Gd6C3Cl5 (C2/m): theory against experiment

### Volume
| source | value | notes |
|---|---|---|
| PBE | 22.48 Å³/atom | calculated |
| r2SCAN | 22.14 Å³/atom | calculated |
| measured | 22.19 Å³/atom | diffraction |